Computed values

CsReS4 (cesium rhenium sulfide) in No. 141 / PBE0@PBE / calculated lowest direct band-gap energy E_dir: 2.695 eV
6H-cadmium iodide in No. 156 / HSE06 / calculated lowest direct band-gap energy E_dir: 3.301 eV [observed: CdI2 (P63mc): smallest direct gap 3.8 eV (at an unstated temperature, by optical reflectivity, on a single crystal)]
Hf2ZrSiO8 in No. 25, lattice parameters set to Hf2ZrTiO8 values / PBEsol / calculated lowest direct band-gap energy E_dir: 1.499 eV
Sr2HfRuO6 (strontium hafnium ruthenium oxide) in No. 87, under biaxial strain of +2% in the (100) plane / PBEsol / N(E) within ~0.2 eV of E_F: 0.275 states/eV per atom / spin polarization P close to the Fermi level: -94.49 % / maximum local spin moment: 1.384 μB / strain energy E_s: 9.582 meV atom⁻¹ / average in-plane normal stress (+ tensile, − compressive): 6.125 GPa